{"formula": "InSbSeTe2", "sg": "Cm", "xc": "PBE+D3(BJ)", "average volume per atom [A^3/atom]": 29.1}
{"formula": "SmPrO3", "sg": "P3m1", "xc": "HSE", "magnetic moment per atom [μB per atom]": 1.40}
{"formula": "Ti4PtZn", "sg": "C2/m", "xc": "LDA", "d_avg (Ti site to first-shell neighbours) [Å]": 2.864}
{"formula": "SrC2N2S2", "sg": "C2/c", "experiment": "a = 9.855, b = 6.629, c = 8.196 Å (diffraction, on the paper's own axes)", "xc": "GGA-PBEsol", "a [Å]": 9.955, "b lattice parameter [Å]": 6.519, "unit-cell edge length c [Å]": 8.011, "volumetric mass density [g/cm3]": 2.603, "mean distance to the closest neighbouring atom [Å]": 1.519, "angle β between the conventional lattice vectors a and c [deg]": 90.54}